Ca2C3 (C2/m): theory against experiment

### Bulk modulus
| source | value | notes |
|---|---|---|
| r²SCAN+rVV10 | 88 GPa | calculated |
| PBEsol | 85.81 GPa | calculated |
| r2SCAN | 85 GPa | calculated |
| experiment | 84 GPa | monoclinic C2/m, synchrotron powder XRD on decompression |